{"formula": "PdNiSn8", "sg": "C222", "xc": "MACE-MPA-0 (machine-learned potential)", "cell volume per atom [Å^3/atom]": 24.0}
{"formula": "AlN", "sg": "P63/mmc", "measured": "AlN (P63mc): volume = 10.43 Å³/atom (diffraction)", "xc": "PET-MAD-S 1.6 (machine-learned potential)", "cell volume per atom [Å^3/atom]": 8.4}
{"formula": "Si-II", "measured": "Si (Fd-3m): volume = 20.02 Å³/atom (300 K, diffraction)", "xc": "GFN1-xTB (tight binding)", "cell volume per atom [Å^3/atom]": 16.8}
{"formula": "FeMnNi₂", "sg": "Pmmm", "case": "(100) plane strained biaxially by +2%", "xc": "PET-OMat-S (machine-learned potential)", "cell volume per atom [Å^3/atom]": 12.0}